HSE06 hybrid DFT predicts that Na2Ca2NCl3 (space group P-3m1, No. 164) has a calculated energy gap of 3.36 eV.
r2SCAN meta-GGA gives tetragonal BaWO4 a ρ of 6.33 g/cm³, a formation energy with respect to competing phases of -91 meV/atom and a cohesive energy Ec of 6.44 eV atom⁻¹. Experiment gives BaWO4 (I41/a) a density of 6.4 g/cm³ (tetragonal).
r²SCAN+D4 predicts that Lu2S2BrCl (space group Pmm2) has a formation enthalpy of -2.36 eV atom⁻¹.
r2SCAN meta-GGA gives PrPdCd4 (space group Cmcm) a mean atomic volume of 23.0 A^3/atom.
PBEsol with the coupling to phonons gives SrPdP (space group P-6m2, No. 187) a linear specific heat coefficient of 4.29 mJ/(mol K²).
r²SCAN+rVV10 gives SrY2Se4 (space group P2/m, No. 10) a magnetic moment per atom of 0.00 μB per atom.
r²SCAN+D3 predicts that tetradymite-type Bi2Te2Se (space group R-3m, No. 166) has a magnetic moment per atom of 0.00 μB per atom.
r²SCAN, averaged at 300 K predicts that InAlTeO6 (space group P312) has a mean hole effective mass mh* of 5.063 m₀.
BEEF-vdW predicts that beta-Sc(IO3)3 (space group P63) has a mean atomic volume of 17.5 A^3/atom. Experiment gives Sc(IO3)3 (R-3) a volume of 14.67 Å³/atom (diffraction).
r²SCAN+D4 gives WSeBr4 (space group I4, No. 79) a formation enthalpy of -0.52 eV atom⁻¹.
linear response in LDA gives InPb3 (space group Pm-3m, No. 221) a highest Stoner factor of 0.23.
r2SCAN meta-GGA predicts that ZnAu(CN)3 (space group Ima2) has an ε∞ of 2.37, a lowest zone-center optical phonon frequency of -9 1/cm and a highest Γ-point phonon frequency including LO–TO splitting of 2291 1/cm.
HSE06 hybrid DFT predicts that Na2Cr2O7 (space group C2/m) has a calculated direct gap Eg^dir of 4.01 eV.
HSE06 hybrid DFT gives K2TeI4 (space group P4/mmm, No. 123) a calculated energy gap of 1.47 eV.
r²SCAN+rVV10 predicts that Ge3AsTe2 (space group R-3m, No. 166) has a mean atomic volume of 26.1 A^3/atom.
r2SCAN meta-GGA gives Al3VO7 (space group R3, No. 146) a magnetic moment per atom of 0.00 μB per atom.